Computed values

At the SCAN level, CoTiF6 (Fm-3m, #225) (remark: not the ground state) shows a net magnetic moment of 0.38 μB/atom.

According to rev-vdW-DF2, an isolated sheet of boron nitride has an ionization energy of 5.97 eV.

According to DFT (PBEsol), La3Ir8Ag (R3m, #160) has a lattice constant a of 5.358 Å, a lattice constant c of 26.38 Å, a density of 15.66 g/cm³, a mean distance to the nearest neighbour of 2.772 Å, a shortest distance from La to its first shell of neighbours of 3.066 Å and a longest distance from La to its first shell of neighbours of 3.720 Å.

According to DFT (PBE), TbRhSi3 (I4mm, #107) (+0.75% biaxial strain in the (001) plane) has a volume of 17.3 Å³/atom.

At the PBE+rVV10L level, FePtCo (Imm2, #44) shows a net magnetic moment of 1.63 μB/atom.

At the DFT (PBE) level, Al3PAs2 (I-4m2, #119) (-2.25% uniaxial strain along [100]) shows a volume of 22.3 Å³/atom.

At the GFN1-xTB (tight binding) level, Co2Ni2GeSi3 (Pm) (+1.6% biaxial strain in the (001) plane) shows a volume of 13.1 Å³/atom.

According to PET-OMAD-S+D3(BJ) (machine-learned potential), ZnGeN2 (R3m) has a volume of 11.3 Å³/atom. Experiment gives ZnGeN2 (Pna21) a volume of 11.40 Å³/atom (diffraction).

At the DFT (PBE) level, C (Fd-3m) shows a lattice constant a of 3.573 Å, a density of 3.497 g/cm³ and a mean distance to the nearest neighbour of 1.547 Å. Measurements on it find a = 3.57 Å (diamond, experimental reference value) and a density of 3.52 g/cm³ (diamond, natural).

According to DFT (PBEsol), LuNbO4 (P-4m2) (at 8 GPa) (remark: doubtful) has a mean electron effective mass of 0.56 m_e.

At the DFT (r2SCAN) level, HfSiC2 (P63mc) (+0.5% biaxial strain in the (10-10) plane) shows a lowest optical phonon at the zone centre (negative if imaginary) of 50.21 cm⁻¹, a mean electronic relative permittivity of 10.88 and a long-wavelength refractive index (mean over directions) of 3.298.

At the rVV10 level, Ga2AsI (P3m1) shows a volume of 32.6 Å³/atom.